First-principles data

## beta-cristobalite silicon(IV) oxide (No. 122), +1.5% isotropic strain within the (110) plane
MACE-MPA-0 (machine-learned potential) results
min. optical phonon freq. at Γ (imag. as negative): 105.8 1/cm

## Cu₂InGaSe₂S₂ (No. 42), [010] axis strained uniaxially by -2.25%
B1WC results
calculated band gap: 1.06 eV
observed: Cu2InGaSe2S2 (alloy, I-42d): band gap = 1.56 eV (nanostructure, 295 K, optical absorption)

## Ti2Zn2InGa (P-6m2)
OFR2 results
calculated band gap: 0.00 eV

## RbScPH (P63mc)
mBEEF results
conduction-band effective mass: 1.55 m_e

## TeO₂ (tellurium(IV) oxide) (No. 43)
DD-r2SCANH+SOC results
calculated band gap: 5.18 eV
observed: TeO2 (α, P41212): optical gap = 3.75 eV

## breithauptite (nickel monoantimonide) (No. 194)
optB88-vdW results
volume: 17.8 Å³/atom
observed: volume = 17.22 Å³/atom (diffraction)

## Sn2Pb2S3Se (Cm)
DFT (r2SCAN) results
E_f: -0.55 eV per atom

## CdSn₂As₂ (No. 166)
rev-vdW-DF2 results
E_f: -0.08 eV per atom

## Ca₂Cu (No. 139)
TM results
volume: 27.5 Å³/atom

## chalcopyrite magnesium silicon nitride (No. 122), +2% isotropic strain within the (001) plane
vdW-DF2 results
E_strain: 5.063 meV/atom
average in-plane normal stress (+ tensile, − compressive): 3.675 GPa

## Ta₂Ag (No. 139)
LAK results
E_f: 0.26 eV per atom

## Mg₃CuAl₃Si₂ (No. 189)
TM results
density of states N(E) averaged over approximately EF ± 0.2 eV: 0.305 states/eV per atom

## KLiHgF₆ (No. 149)
hybrid DFT (HSE06) results
density of states N(E) averaged over approximately EF ± 0.2 eV: 0.934 states/eV per atom

## Mg₂PtPd (No. 123)
DFT (LDA) results
density of states N(E) averaged over approximately EF ± 0.2 eV: 0.229 states/eV per atom
average band velocity magnitude at EF: 10.57 10⁵ m/s

## TaGa₂ (No. 123)
PET-OMat-S (machine-learned potential) results
volume: 20.9 Å³/atom

## PbSe₂ (lead diselenide) (No. 140), [100] axis strained uniaxially by +1.5%
optPBE-vdW results
volume: 28.3 Å³/atom

## Na2MnSnS4 (I-4), +3% biaxial strain in the (001) plane, other dimensions held
hybrid DFT (HSE06) results
max. Γ phonon freq. (computed cell): 356.8 1/cm
maximum local spin moment: 4.504 μ_B
E_strain: 11.04 meV/atom
average in-plane normal stress (+ tensile, − compressive): 2.109 GPa

## Hg₄ZnSeTe₄ (No. 160)
r2SCAN+D3(BJ)-ATM results
volume: 32.4 Å³/atom

## CuInSTe (No. 24)
DFT (LDA) results
volume: 24.1 Å³/atom

## InAl₇As₅Sb₃ (No. 160)
DFT (r2SCAN) results
volume: 25.9 Å³/atom

## CsRbOsO₂F₄ (No. 8), +3% isotropic strain within the (001) plane
B1WC results
calculated band gap: 2.96 eV

## La₃SbBi₂ (No. 164)
DFT-PBEsol results
volume: 34.6 Å³/atom

## TaRuCo (No. 194), at 9 GPa
DFT (r2SCAN) results
lattice parameter a: 4.182 Å
unit-cell parameter c: 5.227 Å
crystallographic density Dx: 14.30 g/cc
mean NN distance: 2.481 Å
minimum distance from Ru to its nearest neighbors: 2.613 Å
d_max from Ru to its first coordination shell: 2.746 Å

## In₃AsS₂Se₄ (No. 8)
HSE06+D3(BJ) results
calculated minimum direct energy gap: 1.221 eV
harmonic average of the effective mass of holes over crystal directions: 0.494 m_e